[AM05] Ag2In in P63/mmc, at 6 GPa: calculated band gap = 0.00 eV
[HSEsol] monoclinic Cd1 Mn1 Te2 in Cm, sheared by +2.25% between the [100] and [010] axes (remark: doubtful: the step to a band edge, which was taken from another method's bands, may not hold here): calculated band gap = 2.08 eV [observed: unstrained Cd1 Mn1 Te2 (alloy, F-43m): band gap = 2.2 eV (293 K, optical absorption edge)]